DFT results

We ran DFT (LDA) on a freestanding sheet of WReS4 and found that its work function is 4.54 eV.

When ZnSnO2 (Pm) (at 8 GPa) is calculated with DFT-PBE, the calculated band gap is 0.00 eV.

When ScGaO3 (R3c) is calculated with DFT-PBE, the calculated band gap is 3.97 eV.

When unstrained ZnS (2H, P63mc) is measured, the band gap is 3.91 eV (2 K, gap at Gamma). When wurtzite ZnS (P63mc) (+0.8% uniaxial strain along [11-20]) is calculated with DFT-PBEsol, the calculated smallest direct gap is 2.127 eV.

When TiWRh3Co3 (P-4m2) is calculated with DFT-r2SCAN (remark: doubtful: it includes the strain energy of another functional's geometry), the formation energy is -0.25 eV per atom.

When Hg2Mn2N (Cmmm) (lattice parameters set to Mg2Mn2N values) is calculated with DFT-PBE, the density of states within about 0.4 eV of the Fermi level is 0.694 states/eV per atom and the largest spin moment on one atom is 3.622 μB.

When ZrAl (P4/mmm) (-1.6% uniaxial strain along [001]) is calculated with DFT-r2SCAN, the density of states within about 0.2 eV of the Fermi level is 0.686 states/eV per atom, the mean Fermi velocity is 5.207 10⁵ m/s, the energy relative to the unstrained cell is 1.533 meV/atom and the uniaxial stress, positive in tension is -1.810 GPa.

When B2PN (P-4m2) ((001) biaxial strain, ε = -1.6%) is calculated with GFN1-xTB (tight binding), the lowest optical phonon at the zone centre (negative if imaginary) is 388.5 cm⁻¹.

When RuCu2Al (R-3m) is calculated with DFT-PBE, the density of states within about 0.2 eV of the Fermi level is 0.612 states/eV per atom.

We ran DFT-PBE on alpha-copper indium selenide ((110) biaxial strain, ε = +1%) and found that its strain normal to the (110) plane is -0.816 %.

When ordered AlP0.75As0.25 (R3m) (strained +4.5% in shear between [1-100] and [0001]) is calculated with DFT-PBE, the static dielectric constant is 10.7.

We ran DFT-r2SCAN on a freestanding sheet of WMoSe2Te2 (remark: doubtful) and found that its ionization potential is 4.83 eV.

When titanium monosilicide (Cmmm) (uniaxial strain ε = +1% along [010]) is calculated with DFT-PBE, the lowest optical phonon at the zone centre (negative if imaginary) is 115.4 cm⁻¹.

As measured, LaAs (Fm-3m) has a bulk modulus of 92 GPa. We ran PET-MAD-S 1.6 (machine-learned potential) on B1 lanthanum monoarsenide and found that its bulk modulus is 61 GPa.

When In2HfSiO7 (Cm) (lattice parameters set to In2GeSiO7 values) is calculated with HSE06@PBE, the calculated band gap is 4.37 eV.

When Ge2BiGaTe5 (P3m1) ((0001) biaxial strain, ε = -4.5%) is calculated with rev-vdW-DF2, the lattice constant a is 4.029 Å, the lattice constant c is 17.55 Å, the density is 7.148 g/cm³, the mean distance to the nearest neighbour is 2.885 Å, the shortest distance from Ga to its first shell of neighbours is 2.728 Å and the longest distance from Ga to its first shell of neighbours is 3.079 Å.

We ran revPBE+D3(BJ) on Cd2HgSSe2 (I-4m2) and found that its calculated smallest direct gap is 0.235 eV.

We ran DFT-PBEsol on Cu3S2Se (P-6m2) (+2.4% strain along the [0001] axis, no transverse cell relaxation) (remark: doubtful) and found that its uniaxial stress, positive in tension is 3.755 GPa.

When a sheet of NiPO3 is calculated with DFT-PBEsol (remark: not the ground state), the largest spin moment on one atom is 1.544 μB.

We ran PBE+D3 on Ga2CS (P3m1) and found that its mean electron effective mass is 0.15 electron masses.

We ran rigid-ion Morse (force field) on Ba4SrZr5O15 (Cmmm) ((001) biaxial strain, ε = +0.75%) and found that its volume is 14.9 Å³ per atom.

We ran rev-vdW-DF2 on a sheet of Sn2Ge2S3Te and found that its formation energy is -0.29 eV per atom.

We ran DFT-PBE on Ho2Co2In (Pbam) and found that its lattice constant a is 7.091 Å, its lattice constant b is 7.115 Å and its lattice constant c is 3.905 Å.

When Ruddlesden–Popper Na2Gd2Ti3O10 is calculated with PBE+U, the formation energy is -3.34 eV per atom.

We ran DFT-PBEsol on gadolinium copper oxide (I4/mmm) (uniaxial strain ε = -0.5% along [110]) and found that its largest spin moment on one atom is 6.772 μB, its energy relative to the unstrained cell is 0.367 meV/atom and its uniaxial stress, positive in tension is -1.599 GPa.

We ran DFT-HSE06 on a freestanding sheet of ScBiSe2Te and found that its calculated smallest direct gap is 2.283 eV.

We ran vdW-DF-cx on BiLiOS (P4/nmm) (remark: without LO-TO splitting) and found that its highest zone-center phonon frequency is 494 cm⁻¹.

When Ag5NiSn2 (Pm) is calculated with DFT-PBEsol, the shortest distance from Sn to its first shell of neighbours is 2.757 Å and the longest distance from Sn to its first shell of neighbours is 3.081 Å.

When ordered In0.5Ga0.5Te (I222) ((001) biaxial strain, ε = -1.2%) is calculated with PET-MAD-S 1.6 (machine-learned potential), the volume is 30.5 Å³ per atom.

In the lab, GaP (F-43m) shows a smallest direct gap of 2.78 eV (E0 end point of the alloy series). We ran GLLB-SC on zinc-blende gallium monophosphide (F-43m) and found that its calculated smallest direct gap is 3.027 eV.

We ran DFT-PBEsol on InGa2P3 (Imm2) ((001) biaxial strain, ε = -2%) and found that its volume is 21.2 Å³ per atom.

When chromium(III) nitride (Fm-3m) (lattice parameters set to NbN values) is calculated with DFT-PBEsol, the calculated band gap is 0.00 eV.